Computed values

When Si3CGe2 [Cm, no. 8] is calculated with DFT-LDA, the DOS near E_F (about ±0.4 eV) is 0.136 states/eV per atom.

In the lab, Li2Se (Fm-3m) shows a volume of 18.05 Å³/atom (diffraction). When antifluorite Li2Se [Fm-3m] is calculated with PET-OMAD-S (machine-learned potential), the cell volume per atom is 17.5 Å³/atom.